Calculated properties

compound; space group; case; functional; remark; result; experiment
YNb; Cm; -3% uniaxial strain along [100], other dimensions held; GGA-PBE; -; "density of states within about 0.2 eV of the Fermi energy 1.263 states/eV per atom; strain energy 7.976 meV/atom; uniaxial tensile stress (negative in compression) -3.448 GPa"; -
antiperovskite La3InN; Pm-3m; -; r²SCAN; -; density of states within about 0.2 eV of the Fermi energy 0.439 states/eV per atom; -
Mo3Ag; Pm-3m; on the lattice of Mo3Ni; r²SCAN; -; "density of states within about 0.2 eV of the Fermi energy 0.501 states/eV per atom; average band velocity magnitude at EF 7.482 10⁵ m/s"; -
AgAuSn2; P-3m1; -; PW91; -; "density of states within about 0.2 eV of the Fermi energy 0.378 states/eV per atom; average band velocity magnitude at EF 10.19 10⁵ m/s"; -
AgCuAl2; P4mm; -1.5% uniaxial deformation along [100]; GGA-PBE; -; density of states within about 0.2 eV of the Fermi energy 0.367 states/eV per atom; -
NbSn2Te6; C2/m; at the lattice parameters of NbPt2Te6; SCAN; -; density of states within about 0.2 eV of the Fermi energy 0.520 states/eV per atom; -
face-centered cubic Ru; -; -; GGA-PBE; -; "density of states within about 0.2 eV of the Fermi energy 1.056 states/eV per atom; average band velocity magnitude at EF 6.942 10⁵ m/s; Voigt–Reuss–Hill shear modulus 188.3 GPa; Hill-averaged Young's modulus 471.5 GPa; Poisson's ratio (Hill) 0.252; vL (polycrystal) 6.858 km/s"; "Ru (P63/mmc): shear modulus 172 GPa, longitudinal speed of sound 6530 m/s; Ru (hcp, P63/mmc): Young's modulus 432 GPa, Poisson's ratio 0.25"
SnIn2Se2Te2; R3m; -; rev-vdW-DF2; -; density of states within about 0.2 eV of the Fermi energy 0.236 states/eV per atom; -
Co4NiGe; P-6m2; under 7.5 GPa pressure; MS2; -; "density of states within about 0.2 eV of the Fermi energy 0.835 states/eV per atom; spin polarization around the Fermi energy -46.66 %; highest spin magnetic moment among all atomic sites 1.804 μ_B"; -
ReRu4Ir3; P3m1; -; GGA-PBE; -; density of states within about 0.2 eV of the Fermi energy 0.744 states/eV per atom; -
RhAl3; P-6m2; -; GGA-PBE; -; "density of states within about 0.2 eV of the Fermi energy 0.485 states/eV per atom; average band velocity magnitude at EF 5.335 10⁵ m/s"; -
Si3C2Ge; I-4m2; -; LDA; -; density of states within about 0.2 eV of the Fermi energy 0.196 states/eV per atom; -
Co2PtNi; Cmmm; -1.5% uniaxial deformation along [001]; vdW-DF-C09; -; "density of states within about 0.2 eV of the Fermi energy 1.093 states/eV per atom; average band velocity magnitude at EF 3.271 10⁵ m/s; spin polarization around the Fermi energy -65.11 %; highest spin magnetic moment among all atomic sites 1.624 μ_B"; -
anti-NiAs-type NbN; -; biaxial ε∥ = -2%, (10-10) plane; revPBE; -; "density of states within about 0.2 eV of the Fermi energy 0.198 states/eV per atom; average band velocity magnitude at EF 5.110 10⁵ m/s"; -
Al2AsP; P-6m2; -; PBE+D3(BJ); doubtful; density of states within about 0.2 eV of the Fermi energy 0.074 states/eV per atom; -
Co2NI; P-4m2; -; revPBE; -; "density of states within about 0.2 eV of the Fermi energy 1.070 states/eV per atom; average band velocity magnitude at EF 1.983 10⁵ m/s"; -
BAlNSb; R3m; under 4 GPa pressure; LAK; -; density of states within about 0.2 eV of the Fermi energy 0.179 states/eV per atom; -
Li2AuSn; F-43m; at 1.5 GPa; optB88-vdW; -; "density of states within about 0.2 eV of the Fermi energy 0.257 states/eV per atom; average band velocity magnitude at EF 10.43 10⁵ m/s"; -
NiCu5; P4/mmm; +0.5% uniaxial strain along [100]; GGA-PBE; -; "density of states within about 0.2 eV of the Fermi energy 0.477 states/eV per atom; strain energy 0.264 meV/atom; uniaxial tensile stress (negative in compression) 0.839 GPa"; -
TaTiGeSi3; C2; -; GGA-PBE; -; density of states within about 0.2 eV of the Fermi energy 0.274 states/eV per atom; -
LaZrGa2Pb2; Amm2; -; GGA-PBE; -; density of states within about 0.2 eV of the Fermi energy 0.646 states/eV per atom; -
PbZnSeTe; R3m; at the lattice parameters of PbCdSeTe; GGA-PBEsol; doubtful; density of states within about 0.2 eV of the Fermi energy 0.042 states/eV per atom; -
CoPdPAs; Pmm2; -; r²SCAN; -; density of states within about 0.2 eV of the Fermi energy 0.459 states/eV per atom; -
Zn5Sn; R32; at the lattice parameters of Au5Sn; GGA-PBE; -; density of states within about 0.2 eV of the Fermi energy 0.382 states/eV per atom; -
Ru2Rh; C2/c; -; revPBE; -; density of states within about 0.2 eV of the Fermi energy 0.966 states/eV per atom; -
Ag3Sb; Pm-3m; -; GGA-PBE; -; "density of states within about 0.2 eV of the Fermi energy 0.295 states/eV per atom; average band velocity magnitude at EF 10.64 10⁵ m/s"; -
HfTi3TaN5; R3m; -; GGA-PBE; -; density of states within about 0.2 eV of the Fermi energy 0.402 states/eV per atom; -
B1 FeO; -; +4.5% uniaxial deformation along [111]; LDA; -; "density of states within about 0.2 eV of the Fermi energy 0.873 states/eV per atom; average band velocity magnitude at EF 2.683 10⁵ m/s; spin polarization around the Fermi energy -59.88 %; highest spin magnetic moment among all atomic sites 3.480 μ_B"; FeO (Fm-3m): ordered moment 4.03 μB (for Fe, for the composition Fe₀.₉₉O, at 8 K, by neutron diffraction, on a powder)
Pb3Si; R3m; -; r²SCAN; -; "density of states within about 0.2 eV of the Fermi energy 0.232 states/eV per atom; average band velocity magnitude at EF 6.635 10⁵ m/s"; -
VWS4; Cm; at the lattice parameters of NbWS4; PBE+D3(BJ); -; density of states within about 0.2 eV of the Fermi energy 0.475 states/eV per atom; -
Lu2CoZrO6; Fm-3m; -; BLYP; -; "density of states within about 0.2 eV of the Fermi energy 0.330 states/eV per atom; spin polarization around the Fermi energy 71.40 %; highest spin magnetic moment among all atomic sites 0.642 μ_B"; -
CrNiAs; P-62m; -3.6% biaxial strain in (0001), no Poisson relaxation; GGA-PBEsol; -; "density of states within about 0.2 eV of the Fermi energy 0.796 states/eV per atom; spin polarization around the Fermi energy 19.94 %; highest spin magnetic moment among all atomic sites 2.351 μ_B; strain energy 38.00 meV/atom; mean in-plane stress (negative in compression) -14.03 GPa"; unstrained CrNiAs (P-62m): ordered moment 1.25 μB (powder, for Cr, neutron diffraction)